CoPt$_5$ in P4/mmm, No. 123
functional: r²SCAN
atomic volume: 15 Å³ per atom

HfAuCu$_4$ in F$\bar{4}$3m, No. 216, (001) plane strained biaxially by +2%
functional: PET-OMat-S (machine-learned potential)
remark: without LO-TO splitting
ω$_{max}$(Γ): 320 cm-1

LiGaGe-type LiZnSb
functional: r2SCANh
calculated VBM–CBM gap: 1.2 eV

Ag$_3$TlTiS$_4$ in P$\bar{4}$3m, No. 215
functional: GGA-PBEsol
static dielectric constant κ: 9

ordered In$_3$P$_{0.5}$Sb$_{0.5}$Bi$_2$ in P3m1, No. 156
functional: GGA-PBEsol
isotropic shear modulus μ (Hill approximation): 16.31 GPa
Hill-averaged Young's modulus: 43.02 GPa
C11: 62.01 GPa
C12: 31.27 GPa
C13: 23.16 GPa
C33: 77.46 GPa

CuSe in Pmmn
functional: HSE12s
calculated VBM–CBM gap: 0.0 eV

AgGaTe$_2$ in I$\bar{4}$2d, No. 122, (110) plane strained biaxially by +3%
functional: PET-OMat-S (machine-learned potential)
atomic volume: 33 Å³ per atom
expt.: unstrained AgGaTe2 (I-42d): volume = 29.51 Å³/atom (diffraction)

Al3PAs2 in P3m1, -1% uniaxial strain along [1-100]
functional: r²SCAN
mean transverse normal strain: 0.247 %

In$_2$Al$_5$As$_6$Sb in R3m, No. 160
functional: LDA
atomic volume: 25 Å³ per atom

In$_4$NAs$_3$ in Amm2, No. 38, (001) plane strained biaxially by -2.25%
functional: GGA-PBEsol
wavenumber of the lowest-lying optical phonon at the Brillouin zone centre (negative if imaginary): 33.45 cm-1

KGaO2 in I-42d
functional: r²SCAN
electron band mass: 0.39 m_0

BeCuGaSe3 in Cm
functional: SevenNet-0+D3(BJ) (machine-learned potential)
atomic volume: 20 Å³ per atom

Pb2ZnSn3Se6 in C2/m, on the lattice of Pb2CdSn3Se6
functional: GGA-PBEsol
remark: without LO-TO splitting
ω$_{max}$(Γ): 221 cm-1

Zn2SnGeP4 in I-4
functional: r2SCAN+rVV10
atomic volume: 21 Å³ per atom

Rb2ICl in Amm2
functional: optB88-vdW
remark: doubtful: it includes the strain energy of another functional's geometry
energy of mixing ΔE$_{mix}$ (reference states: RbI and RbCl, both in space group P63/mmc): 25.32 meV per atom

Sc$_2$Se in P6$_3$mc, No. 186, same cell size and shape as Sc$_2$S
functional: GGA-PBEsol
remark: without LO-TO splitting
ω$_{max}$(Γ): 295 cm-1